First-principles data

| Formula | Space group | Theory | Remark | Maximum zone-center phonon frequency (no LO-TO splitting) [1/cm] | measured |
|---|---|---|---|---|---|
| cubic perovskite HfPbO3 | - | r²SCANh | without LO-TO splitting | 577 | - |
| TaMg2N3 | Cmc21 | r²SCAN | without LO-TO splitting | 858 | - |
| SrCN2 | Pnnm | HSEsol | without LO-TO splitting | 2074 | - |
| K2Ba2TeO6 | C2/c | r²SCAN0 | without LO-TO splitting | 670 | - |
| ordered CsCd0.5Zn0.5AuTe2 | C222 | r²SCANh | without LO-TO splitting | 193 | - |
| NbZrMnK5O5F6 | P-421m | PBEsol+U | without LO-TO splitting | 852 | - |
| BaTiCN2F4 | C2/m | r²SCANh | without LO-TO splitting | 2095 | - |
| ZrScLaBaO6 | R3 | r²SCAN | without LO-TO splitting | 737 | - |
| MgGa6Al5Nb3O24 | Cm | r²SCAN | without LO-TO splitting | 835 | - |
| ordered Hf0.875Ti0.125O2 | F-43m | GGA-PBEsol | without LO-TO splitting | 748 | - |
| Cd2MgCaO4 | Pmn21 | r²SCAN | without LO-TO splitting | 542 | - |
| tetragonal beta-Bi2O3 | - | GGA-PBEsol | without LO-TO splitting | 603 | - |
| TiBeGeO5 | Pnma | r²SCAN | without LO-TO splitting | 1112 | - |
| NbKO2F2 | Pbcm | r²SCANh | without LO-TO splitting | 883 | - |
| Si17C18 | Cm | r²SCAN | without LO-TO splitting | 968 | - |
| FeCaF5 | C2/c | r²SCAN+U | without LO-TO splitting | 600 | - |
| Nb2NiO6 | P42/mnm | r²SCAN+U | without LO-TO splitting | 857 | Nb2NiO6 (columbite, orthorhombic, Pbcn): highest zone-centre phonon = 882 cm⁻¹ (powder, 300 K, micro-Raman) |
| Ba3Ti3O6(BO3)2 | P-62m | r²SCAN | without LO-TO splitting | 1326 | - |
| V2TiCrCa4O12 | P-1 | r²SCAN+U | without LO-TO splitting | 806 | - |
| BaGa3AlThN6 | P1 | r²SCAN | without LO-TO splitting | 819 | - |
| Cu2Al2TeSe3 | C2 | HSE | without LO-TO splitting | 363 | - |
| TaAgO3 | R-3c | r²SCANh | without LO-TO splitting | 945 | - |
| SiO2 | P-421m | r²SCAN | without LO-TO splitting | 1257 | SiO2 (P42/mnm): highest zone-centre phonon = 966.2 cm⁻¹ (Raman) |
| Nb3Ti3Fe2Ba7KO24 | R3m | PBEsol+U | without LO-TO splitting | 791 | - |